r²SCAN run on fluorite-type gadolinium dihydride finished: volume = 12.3 Å³/atom [expt.: volume = 12.43 Å³/atom (diffraction)]